Computed values

1. Ti2(CN2)N2 (No. 71): r²SCAN+rVV10 cell volume per atom 12 Å^3/atom
2. Mg2Fe2Re2O9 (No. 165): r²SCAN cell volume per atom 10 Å^3/atom
3. HfZnP (No. 156): r²SCAN+rVV10 cell volume per atom 17 Å^3/atom
4. YPtTiTe5 (No. 129): r²SCAN+rVV10 cell volume per atom 26 Å^3/atom
5. LaMo3N5 (Pma2): r²SCAN cell volume per atom 12 Å^3/atom
6. BTe (No. 164): r²SCAN+rVV10 cell volume per atom 21 Å^3/atom
7. AgInO(AsO4) (C2/c): r²SCAN+rVV10 cell volume per atom 13 Å^3/atom
8. Pd3C2 (No. 162): r²SCAN cell volume per atom 13 Å^3/atom
9. GdPaO4 (No. 166): r²SCAN cell volume per atom 13 Å^3/atom
10. Ca2SnSiTe6 (P-1): r²SCAN cell volume per atom 34 Å^3/atom
11. AuScTe3 (No. 8), spin-unpolarized: r²SCAN+rVV10 cell volume per atom 29 Å^3/atom
12. Li7O2 (No. 11): r²SCAN cell volume per atom 13 Å^3/atom
13. BiNi2AlO6 (No. 62): r²SCAN+U+rVV10 cell volume per atom 11 Å^3/atom
14. MgTa2O5 (C2/m): r²SCAN cell volume per atom 10 Å^3/atom
15. Sr2Al2O5 (No. 164): r²SCAN cell volume per atom 13 Å^3/atom
16. Cu8Bi (No. 139): r²SCAN cell volume per atom 13 Å^3/atom
17. Ca2AlVO6 (Cc): r²SCAN cell volume per atom 10 Å^3/atom
18. V2O5 (No. 62): r²SCAN+rVV10 cell volume per atom 12 Å^3/atom [observed: V2O5 (Pmmn): volume 12.91 Å³/atom (diffraction)]
19. ErNi2ScO5 (No. 26): r²SCAN+U cell volume per atom 13 Å^3/atom
20. HgF2 (No. 64): r²SCAN cell volume per atom 14 Å^3/atom [observed: HgF2 (Fm-3m): volume 14.17 Å³/atom (diffraction)]
21. CuGa2AsSe2 (No. 119): r²SCAN cell volume per atom 22 Å^3/atom
22. CaAg2WS4 (No. 28): r²SCAN cell volume per atom 24 Å^3/atom
23. Ca6BiO8 (No. 225): r²SCAN cell volume per atom 15 Å^3/atom
24. CdBr2Cl3 (No. 2): r²SCAN+rVV10 cell volume per atom 28 Å^3/atom
25. Zn7NiO8 (Cm): r²SCAN+U cell volume per atom 12 Å^3/atom
26. La5Mn3N8 (Cmcm): r²SCAN cell volume per atom 15 Å^3/atom
27. AgZn5C3 (No. 26): r²SCAN cell volume per atom 13 Å^3/atom
28. Ti3ON3 (I-43m): r²SCAN cell volume per atom 11 Å^3/atom
29. HfCuAg2 (Pmmn): r²SCAN cell volume per atom 17 Å^3/atom
30. Sr2Ge3 (No. 2): r²SCAN cell volume per atom 28 Å^3/atom
31. Al3O4(OH) (No. 9): r²SCAN cell volume per atom 8 Å^3/atom
32. Ac2Ni2HfSb2F4 (No. 164): HSE06 cell volume per atom 18 Å^3/atom